First-principles data

Within DFT-PBE, Y6TaNbO14 (C2/m) (+1.5% biaxial strain in the (010) plane) (remark: doubtful) is found to have an electron band mass of 2.59 m0. ordered Sc0.5Al0.5N (R-3m) was studied in revPBE, where its calculated band gap equals 0.88 eV. Within DFT-PBEsol, HfTaNb2Si4 (Pmmm) (at 20 GPa) is found to have a D(E) averaged from about 0.2 eV below to about 0.2 eV above EF of 0.433 states/eV per atom. ordered W0.25Mo0.75Se2 (Imm2) (ε_biax = -0.8% in the (010) plane) was studied in GFN1-xTB (tight binding), where its calculated minimum direct band gap equals 1.386 eV. ordered Sc0.8Al0.2N (I4/mmm) (uniaxially strained by -1% along [100]) was studied in DFT-PBE (remark: doubtful: the gap is so narrow that the bands may be crossed or inverted), where its calculated minimum direct band gap equals 0.082 eV. B13C2 (R-3m) was studied in DFT-PBE, where its formation energy per atom equals -0.09 eV/atom. NiCdSi2O6 (C2/c) was studied in PET-OMat-S (machine-learned potential), where its softest optical mode frequency at q = 0 (negative if unstable) equals 65.68 cm⁻¹. Within DFT-PBEsol, Nb2HfN3 (I4/mmm) (uniaxially strained by -2% along [001]) is found to have a volume of 10.7 A^3/atom. Within DFT-r2SCAN, nickel(II) chromate (Cmcm) (uniaxially strained by -1% along [100]) is found to have a lattice parameter along the a axis of 5.415 Å, a lattice parameter b of 8.189 Å, a c-axis lattice parameter of 6.136 Å, a density of 4.264 g/cc, an average nearest-neighbor distance of 1.713 Å and a shortest center-to-vertex distance in the Ni coordination polyhedron of 1.976 Å. When NiCrO4 (Cmcm) is measured, a = 5.484, b = 8.22 Å (powder, X-ray diffraction, on the paper's own axes). Within DFT-PBEsol, ditantalum pentoxide (I4/mmm) (under 10 GPa) is found to have a change in cell volume of -6.141 %. MnAuSb (I-4m2) was studied in DFT-PBEsol, where its bulk elastic modulus equals 97 GPa. Within DFT-PBEsol, CoFe2O4 (Fd-3m) (at 20 GPa) is found to have a D(E) averaged from about 0.4 eV below to about 0.4 eV above EF of 0.772 states/eV per atom, a spin polarization near the Fermi level of -85.29 % and a maximum local spin moment of 2.075 Bohr magnetons.